Computed values

CdAg2SiTe4 in I-42m, #121 by BLYP → computed smallest direct gap 0.250 eV
orthorhombic perovskite InBiO3 in Pna2_1, #33, (010) biaxial strain, ε = +1% by LDA → computed smallest direct gap 2.977 eV
TeO2 in Fdd2, #43, at 10 gigapascals by HSE06 → computed smallest direct gap 5.298 eV [measured: TeO2 (alpha-TeO2 (paratellurite), P41212) at ambient pressure: smallest direct gap = 3.79 eV (powder, diffuse reflectance spectroscopy)]
zirconium titanium platinum silicide (ZrTiPt2Si2) in P-4m2, #115 by sX-LDA → computed smallest direct gap 1.168 eV, reciprocal of the direction-averaged inverse hole effective mass 0.605 m0